r²SCAN run on Ni (space group Fm-3m) finished: elastic stiffness c12 = 170.8 GPa, elastic stiffness c44 = 146.2 GPa, highest spin magnetic moment among all atomic sites = 0.831 μB [experimental value: C12 = 155 GPa (single crystal, mean of published measurements), C44 = 124.7 GPa (fcc), ordered moment = 0.6 μB (for Ni, reduced to saturation at 0 K)]
PBE run on Co (space group Fm-3m) finished: elastic stiffness c12 = 166.4 GPa, elastic stiffness c44 = 142.9 GPa, highest spin magnetic moment among all atomic sites = 1.745 μB, νH = 0.289, aggregate compressional wave velocity VP = 6.201 km s⁻¹, transverse elastic wave velocity in the polycrystal = 3.377 km s⁻¹ [experimental value: C12 = 160 GPa (298 K), C44 = 92 GPa (298 K), Poisson's ratio = 0.337 (β (fcc), 298 K); Co (P63/mmc): longitudinal speed of sound = 5.73 km/s (polycrystal), transverse speed of sound = 3.1 km/s (293 K); Co (cubic close-packed (fcc), nanocrystalline, Fm-3m): ordered moment = 1.8 μB (film, 21.6 nm, for Co, 300 K, SQUID magnetometry)]